First-principles data

compound & space group & system & method & remark & result & measured \\
\hline
tetragonal Al$_3$BaGa$_4$ & P4/mmm & - & PBEsol+D3(BJ) & - & elastic constant C33 138.1 GPa; elastic constant C44 46.72 GPa; Poisson's ratio (Hill average) 0.248 & - \\
tetragonal La$_4$Sr & I4/mmm & - & TM & doubtful: it includes the strain energy of another functional's geometry & formation energy 0.06 eV per atom & - \\
orthorhombic InMgNi & Pnma & - & rMS-RPBEl & - & computed band gap 0.00 eV & - \\
tetragonal Ag$_4$Au & I4/mmm & (001) facet, thickness t = 10.3 Å & r2SCAN & - & mean distance to the nearest neighbour 2.870 Å; distance between the film's outermost nuclei 8.217 Å; shortest distance between two atoms 2.867 Å & - \\
cubic HfMgPdPt & F$\bar{4}$3m & (110) facet, thickness t = 4.6 Å & PBEsol & - & density of states within about 0.2 eV of the Fermi level 0.695 states/eV per atom & - \\
triclinic C$_4$CrMoTi$_2$ & P$\bar{1}$ & neutral antisite titanium on the chromium sublattice, supercell of 32 atoms & r2SCAN+rVV10 & - & density of states within about 0.4 eV of the Fermi level 0.289 states/eV per atom; spin polarisation near the Fermi level -4.19 %; net spin moment of the cell 2.102 μB; largest spin moment on one atom 2.039 μB & - \\
YBO2Se & Cmc21 & Cl substituting for O (next to 2 B), 1 in 12 & HSE06 & - & computed widest gap near the Fermi level 2.833 eV; computed gap between filled and empty levels 0.000 eV & undoped YBO2Se (Cmc21): band gap = 3.45 eV (optical) \\
trigonal As$_2$CaMn$_2$ & P$\bar{3}$m1 & tellurium substitutional on arsenic, substitution level 1/12 & PBEsol+DMFT & - & largest lasting moment of a d shell in the paramagnet 4.653 μB; largest instantaneous moment of a d shell 4.691 μB & - \\
trigonal CrLiSe$_2$ & P$\bar{3}$m1 & (10$\bar{1}$0) facet, thickness t = 9.5 Å & r2SCAN & - & surface energy 0.72 J/m² & - \\
tetragonal As$_4$BeMgPbSn & I$\bar{4}$ & - & QSGW & - & computed band gap 1.04 eV & - \\
rhombohedral F$_6$InZn & R$\bar{3}$ & (11$\bar{2}$0) facet, thickness t = 7.9 Å & LDA & - & work function 10.21 eV & - \\
monoclinic S$_6$Se$_2$Sn$_3$V & P2/m & lead substitutional on tin (site 2 of 3), substitution level 1/6 & HSE06+D3(BJ) & - & density of states within about 0.4 eV of the Fermi level 0.161 states/eV per atom; spin polarisation near the Fermi level 19.76 %; net spin moment of the cell 2.181 μB; largest spin moment on one atom 1.176 μB & - \\
tetragonal BaIn$_2$PdPt & P4/nmm & neutral interstitial barium, 30-atom supercell, referenced to the pure elements & r2SCAN+SOC & doubtful: it includes the strain energy of another functional's geometry & formation energy 2.22 eV & - \\
tetragonal K$_3$NO$_3$ & I4cm & sulfur substitutional on oxygen (6-fold site), substitution level 1/12 & HSE06 & doubtful & computed widest gap near the Fermi level 1.644 eV & - \\
TaMoCuAl$_{8}$ & Cm, no. 8 & neutral Mo antisite on the Al site ($\mathrm{Mo_{Al}}$) (next to 7 Al, 3 Cu and 2 Mo), 33 atoms per supercell & r2SCAN & - & density of states within about 0.4 eV of the Fermi level 0.318 states/eV per atom & - \\
tetragonal CoMg$_6$NiO$_8$ & P4/mmm & neutral oxygen monovacancy (next to 5 Mg and 1 Ni), 32-atom supercell, referenced to the pure elements & r2SCAN & - & formation energy 6.49 eV & - \\
hexagonal Ge$_3$Ti$_5$ & P6$_3$/mcm & ruthenium substitutional on germanium, substitution level 1/12 & r2SCAN+SOC & - & density of states within about 0.4 eV of the Fermi level 0.767 states/eV per atom & - \\
monoclinic Co$_2$Ge$_2$TiZr & Cm & - & r2SCAN & - & volume 14.7 Å³ per atom & - \\
monoclinic CuSc$_2$Se & P2$_1$/m & nitrogen substitutional on selenium, substitution level 1/8 & BEEF-vdW & doubtful: it includes the strain energy of another functional's geometry & substitution energy 0.29 eV & - \\
tetragonal Ag$_2$Cl$_3$Na & I4/mmm & (100) facet, thickness t = 7.8 Å & PBEsol & - & ionization energy 5.28 eV & - \\
tetragonal Ca$_2$Pt$_3$Si$_4$Zn & P$\bar{4}$m2 & - & r2SCAN & - & density of states within about 0.4 eV of the Fermi level 0.359 states/eV per atom & - \\
VCuAl & P4/nmm & - & HSE06 & - & computed band gap 0.00 eV & - \\
U2Co2In & P4/mbm & Zn substituting for In, 25% Zn & r2SCAN & - & lattice constant a 7.329 Å; lattice constant c 3.244 Å; mean distance from the doped site to its 14 nearest neighbours 3.054 Å; change in volume per atom -1.747 % & - \\
rhombohedral F$_6$NiSr & R$\bar{3}$m & (11$\bar{2}$0) facet, thickness t = 7.1 Å & PBEsol+U & - & surface energy 0.25 J/m² & - \\
hexagonal Hf$_3$Mg$_3$Zr & P6$_3$/m & - & SCAN+rVV10 & - & density of states within about 0.4 eV of the Fermi level 0.826 states/eV per atom & - \\
L10 CoPt & - & yttrium substitutional on platinum, substitution level 1/16 & PBEsol+SOC & - & density of states within about 0.4 eV of the Fermi level 1.249 states/eV per atom; net spin moment of the cell 34.12 μB; largest spin moment on one atom 1.850 μB; largest orbital moment on one atom, in size 0.101 μB & - \\
Li2CaGe & Fm-3m & (110) surface, 11.6 Å film & r2SCAN & - & work function 2.89 eV & - \\
orthorhombic IrNb & Pmma & vanadium substitutional on niobium (site 2 of 2), substitution level 1/12 & r2SCAN & - & substitution energy 0.22 eV & - \\
BaMgF4 & Cmcm & (010) surface, 7.2 Å film & r2SCAN+SOC & - & surface energy 0.33 J/m² & - \\
tetragonal AgLa$_2$Rh$_4$Sb$_3$ & P$\bar{4}$m2 & neutral lanthanum monovacancy, 30-atom supercell, referenced to the pure elements & r2SCAN+SOC & doubtful: it includes the strain energy of another functional's geometry & formation energy 4.53 eV & - \\
trigonal GeSiV & P3$_1$12 & - & PBEsol & - & volume 13.4 Å³ per atom & - \\
orthorhombic perovskite MgO$_3$Ti & Pnma & - & rSCAN & - & hole mass (harmonic mean over directions) 0.754 m_e & - \\